First-principles data

TcOsAl2 (P4/mmm)
functional: r²SCAN
phonon-limited resistivity at 300 K along the best direction in r2SCAN: 16.05 μΩ cm
ratio of the highest to the lowest resistivity by direction in r2SCAN: 9.98
phonon-limited resistivity at 77 K by Ziman's formula in r2SCAN: 2.90 μΩ cm
rise of the phonon-limited resistivity with temperature at 300 K in r2SCAN: 0.382 % per K
Drude lifetime of the electrons at 300 K in r2SCAN: 14.6 fs
plasma energy in r2SCAN: 3.83 eV

ScNi<sub>2</sub>Al (No. 225)
functional: r²SCAN
phonon-limited resistivity at 300 K along the best direction in r2SCAN: 13.44 μΩ cm
ratio of the highest to the lowest resistivity by direction in r2SCAN: 1
phonon-limited resistivity at 77 K by Ziman's formula in r2SCAN: 2.31 μΩ cm
rise of the phonon-limited resistivity with temperature at 300 K in r2SCAN: 0.36 % per K
Drude lifetime of the electrons at 300 K in r2SCAN: 12.4 fs
plasma energy in r2SCAN: 5.41 eV

LuAlSi (Cmcm)
functional: r²SCAN
phonon-limited resistivity at 300 K along the best direction in r2SCAN: 10.56 μΩ cm

MnP-type NiSi (No. 62)
functional: r²SCAN
phonon-limited resistivity at 300 K along the best direction in r2SCAN: 8.89 μΩ cm
ratio of the highest to the lowest resistivity by direction in r2SCAN: 1.08
phonon-limited resistivity at 77 K by Ziman's formula: 1.02 μΩ cm
rise of the phonon-limited resistivity with temperature at 300 K in r2SCAN: 0.392 % per K
Drude lifetime of the electrons at 300 K in r2SCAN: 18.0 fs
plasma energy in r2SCAN: 5.41 eV
measured: plasma energy 3.8 eV (Drude fit to optical constants)

YAlC (No. 63)
functional: r²SCAN
phonon-limited resistivity at 300 K along the best direction in r2SCAN: 14.43 μΩ cm
ratio of the highest to the lowest resistivity by direction in r2SCAN: 2.3
phonon-limited resistivity at 77 K by Ziman's formula in r2SCAN: 1.91 μΩ cm
rise of the phonon-limited resistivity with temperature at 300 K in r2SCAN: 0.46 % per K
Drude lifetime of the electrons at 300 K in r2SCAN: 28.2 fs
plasma energy in r2SCAN: 2.77 eV

LiYNi<sub>2</sub>As<sub>2</sub> (No. 164)
functional: r²SCAN
phonon-limited resistivity at 300 K along the best direction in r2SCAN: 19.28 μΩ cm

TiSiAs (No. 129)
functional: r²SCAN
phonon-limited resistivity at 300 K along the best direction in r2SCAN: 16.44 μΩ cm
ratio of the highest to the lowest resistivity by direction in r2SCAN: 4.66
phonon-limited resistivity at 77 K by Ziman's formula: 2.58 μΩ cm
rise of the phonon-limited resistivity with temperature at 300 K in r2SCAN: 0.389 % per K
Drude lifetime of the electrons at 300 K in r2SCAN: 10.1 fs
plasma energy in r2SCAN: 4.66 eV

NiAl<sub>2</sub> (No. 225)
functional: r²SCAN
phonon-limited resistivity at 300 K along the best direction in r2SCAN: 5.48 μΩ cm
ratio of the highest to the lowest resistivity by direction in r2SCAN: 1
phonon-limited resistivity at 77 K by Ziman's formula in r2SCAN: 0.56 μΩ cm
rise of the phonon-limited resistivity with temperature at 300 K in r2SCAN: 0.394 % per K
Drude lifetime of the electrons at 300 K in r2SCAN: 13.6 fs
plasma energy in r2SCAN: 8.09 eV

MgIr<sub>2</sub>Al (No. 225)
functional: r²SCAN
phonon-limited resistivity at 300 K along the best direction in r2SCAN: 2.11 μΩ cm
ratio of the highest to the lowest resistivity by direction in r2SCAN: 1
phonon-limited resistivity at 77 K by Ziman's formula: 0.33 μΩ cm
rise of the phonon-limited resistivity with temperature at 300 K in r2SCAN: 0.37 % per K
Drude lifetime of the electrons at 300 K in r2SCAN: 43.0 fs
plasma energy in r2SCAN: 7.34 eV

MoSi2-type Zr<sub>2</sub>Pd (No. 139)
functional: r²SCAN
phonon-limited resistivity at 300 K along the best direction in r2SCAN: 19.71 μΩ cm
ratio of the highest to the lowest resistivity by direction in r2SCAN: 1.18
phonon-limited resistivity at 77 K by Ziman's formula in r2SCAN: 3.92 μΩ cm
rise of the phonon-limited resistivity with temperature at 300 K in r2SCAN: 0.351 % per K
Drude lifetime of the electrons at 300 K in r2SCAN: 11.2 fs
plasma energy in r2SCAN: 4.58 eV

BaPtSb (No. 187)
functional: r²SCAN
phonon-limited resistivity at 300 K along the best direction in r2SCAN: 30.21 μΩ cm
ratio of the highest to the lowest resistivity by direction in r2SCAN: 11.88
phonon-limited resistivity at 77 K by Ziman's formula in r2SCAN: 9.79 μΩ cm
rise of the phonon-limited resistivity with temperature at 300 K in r2SCAN: 0.34 % per K
Drude lifetime of the electrons at 300 K in r2SCAN: 6.1 fs
plasma energy in r2SCAN: 4.30 eV

LiRhAl<sub>2</sub> (No. 225)
functional: r²SCAN
phonon-limited resistivity at 300 K along the best direction in r2SCAN: 8.71 μΩ cm
ratio of the highest to the lowest resistivity by direction in r2SCAN: 1
phonon-limited resistivity at 77 K by Ziman's formula in r2SCAN: 1.16 μΩ cm
rise of the phonon-limited resistivity with temperature at 300 K in r2SCAN: 0.384 % per K
Drude lifetime of the electrons at 300 K in r2SCAN: 10.4 fs
plasma energy in r2SCAN: 7.35 eV